First-principles data

AlMoV2 (space group P42/mmc) was studied in DFT (r2SCAN), where its B0 equals 193 GPa.

Within r2SCAN+rVV10, ZnBa2SbN (space group P21/m) is found to have a heat of formation of -0.9 eV/atom.

LaYPtZn (space group Amm2) was studied in DFT (r2SCAN), where its C_abs/V of a small sphere in water (400–700 nm) equals 26 μm²/μm³ and its C_abs/V of a small sphere in water (700–1350 nm) equals 5.2 μm²/μm³.

Within r2SCAN+rVV10, ZrK2Se2S (space group C2/c) is found to have a zz component of the K electric-field-gradient tensor in its principal axis system of 1.29 ×10²¹ V/m², a K quadrupolar asymmetry parameter ηQ of 0.25, an absolute value of eQV_zz/h at the potassium nucleus of 1.88 MHz, a K NQR frequency ν_NQR (highest line) of 0.950 MHz, a zz component of the Zr electric-field-gradient tensor in its principal axis system of 1.93 ×10²¹ V/m² and a Zr quadrupolar asymmetry parameter ηQ of 0.76.

Within DFT (r2SCAN), Be2CuCa2P3 (space group P63/mmc) is found to have a C_abs/V of a small sphere in water (400–700 nm) of 5.9 μm²/μm³ and a C_abs/V of a small sphere in water (700–1350 nm) of 0.16 μm²/μm³.

Na4Mn2P2O7F6 (space group P2/c) was studied in r2SCAN+U, where its shortest P–O distance equals 1.50 Å, its shortest Mn–F distance equals 1.84 Å, its shortest Na–F distance equals 2.28 Å and its shortest Na–O distance equals 2.30 Å.

PdAg3F6 (space group Fmmm) was studied in DFT (r2SCAN), where its magnetic moment equals 0.0 Bohr magnetons per atom.

Within DFT (r2SCAN), NpCo2Ag2S6 (space group C2/m) is found to have an effective mass of holes at an angle of 10° to [101] of 0.94 m₀, a mh* (∥ b) of 1.2 m₀ and an effective mass of holes at an angle of 3° to [10−1] of 4.7 m₀.

SnLaF7 (space group P21) was studied in hybrid DFT (HSE06), where its calculated energy band gap equals 7.8 eV.

C21H21NO (space group P1) was studied in r2SCAN with spin–orbit coupling, where its valence-band spin-splitting energy equals 0.00 meV and its spin splitting of the conduction band equals 0.00 meV.

Within DFT (r2SCAN), Pr2SiO4Te (space group Pbcm) is found to have a mean atomic volume of 16 A^3/atom. Measurements on Pr2SiO4Te (Pbcm) find a volume of 16.14 Å³/atom (diffraction).

Within DFT (r2SCAN), Y2RuZn (space group P4/mmm) is found to have a D(EF) of 0.63 per eV per atom.

Within DFT (r2SCAN), Mg2FeRh5Si2 (space group P4/mbm) is found to have a Fe atomic magnetic moment μ(Fe) of 3.47 μB.

Sc3Ru (space group Pnma) was studied in DFT (r2SCAN), where its worst-axis ρ0λ equals 46.2 ×10⁻¹⁶ Ω m².

MnEu2SbO7 (space group Imma) was studied in hybrid DFT (HSE06), where its calculated minimum direct band gap equals 0.79 eV.

Within r2SCAN+rVV10 shifted to the HSE06 gap, RbSbSeS (space group P-1) is found to have a calculated excess of the optical onset over the energy gap of 0.13 eV, a lowest photon energy with direct absorption coefficient α_dir ≥ 10 μm⁻¹ of 2.83 eV, an α at 589 nm (direct transitions only) of 0.00 per μm and a theoretical maximum power conversion efficiency of a 0.5 μm thick solar cell from direct absorption of 14.0 %.

AuNi9Ta2 (space group P4/mmm) was studied in DFT (r2SCAN), where its 5d orbital population per Ta atom (occupied states) equals 4.1, its occupied Ta 5d band center relative to the Fermi level equals -3.71 eV, its 3d orbital population per Ni atom (occupied states) equals 8.8, its occupied Ni 3d band center relative to the Fermi level equals -2.16 eV, its 5d orbital population per Au atom (occupied states) equals 9.7 and its occupied Au 5d band center relative to the Fermi level equals -5.05 eV.

Within DFT (r2SCAN), Ru6CoV5 (space group Cmmm) is found to have a magnetic moment of 0.0 Bohr magnetons per atom.

C12H18CuN4O4 (space group P21) was studied in r2SCAN+rVV10, where its electron effective mass along the a axis equals 36 m₀.

Within DFT (r2SCAN), ReWNb3 (space group Cmcm) is found to have a heat of formation of -0.2 eV/atom.

Within DFT (r2SCAN), IrNi2Ta2 (space group P4/mbm) is found to have a worst-axis ρ0λ of 35.2 ×10⁻¹⁶ Ω m².

LiSi2As3 (space group Cc) was studied in r2SCAN shifted to the HSE06 gap, where its calculated excess of the optical onset over the energy gap equals 0.37 eV, its lowest photon energy with direct absorption coefficient α_dir ≥ 10 μm⁻¹ equals 2.43 eV, its α at 589 nm (direct transitions only) equals 5.2 per μm and its theoretical maximum power conversion efficiency of a 0.5 μm thick solar cell from direct absorption equals 22.1 %.

Within r2SCAN+rVV10, C21H15NS (space group P-1) is found to have an effective mass of electrons of 3.30 m₀.

CrSbSe2 (space group R-3m) was studied in DFT (r2SCAN), where its real permittivity ε′ at 633 nm equals 7.5 and its imaginary part of the dielectric constant at a wavelength of 633 nm equals 18.

Within r2SCAN shifted to the HSE06 gap, La3BiO4Se3 (space group Amm2) is found to have a calculated excess of the optical onset over the energy gap of 0.12 eV, a lowest photon energy with direct absorption coefficient α_dir ≥ 10 μm⁻¹ of 2.49 eV, an α at 589 nm (direct transitions only) of 0.00 per μm and a theoretical maximum power conversion efficiency of a 0.5 μm thick solar cell from direct absorption of 14.1 %.

Within DFT (r2SCAN), Zr5Ru (space group C2/m) is found to have a heat of formation of -0.2 eV/atom.

SnMnO4 (space group I-4m2) was studied in hybrid DFT (HSE06), where its calculated minimum direct band gap equals 1.14 eV.

Ni9Ge2Si (space group P4/mmm) was studied in DFT (r2SCAN), where its bulk modulus under hydrostatic loading equals 222 GPa.

Within DFT (r2SCAN), Zr2Ru5Si2Sb (space group P4/mbm) is found to have a 5s orbital population per Sb atom (occupied states) of 1.4, an occupied Sb 5s band center relative to the Fermi level of -10.95 eV, a 5p orbital population per Sb atom (occupied states) of 3.2 and an occupied Sb 5p band center relative to the Fermi level of -4.82 eV.

AlSc2 (space group P63/mmc) was studied in DFT (r2SCAN), where its Al atomic magnetic moment μ(Al) equals -0.04 μB.

Pd14VHf (space group P4/mmm) was studied in DFT (r2SCAN), where its density of states at the Fermi energy including spin-orbit interaction equals 0.98 per eV per atom.

TiNi12Si3 (space group P4/mmm) was studied in DFT (r2SCAN), where its interband part of Im ε(ω) at a photon energy of 3 eV equals 14 and its interband part of Im ε(ω) at a photon energy of 5 eV equals 8.4.